Ga₂Co₄Fe₃ (P-3m1) was studied in EV93, where its density of states within about 0.2 eV of the Fermi level equals 0.398 states/eV per atom, its spin polarisation near the Fermi level equals -17.09 % and its largest spin moment on one atom equals 2.755 μB. Within HSE06, AlZnAgSc (F-43m) (in the ScCuZnAl lattice) is found to have an elastic constant C44 of 88.16 GPa, a Poisson's ratio (Hill average) of 0.331, a longitudinal speed of sound in a polycrystal of 5.704 km/s, a transverse speed of sound in a polycrystal of 2.867 km/s and an elastic Debye temperature of 383.0 K. Within PBEsol, BiYLa₂Sb (Pmc2₁) is found to have a formation energy of -0.97 eV/atom. Within HSE12s, A15 Nb3Sn (Pm-3n) is found to have a volume of 18.4 Å³/atom. Measurements on it find a volume of 18.42 Å³/atom (diffraction).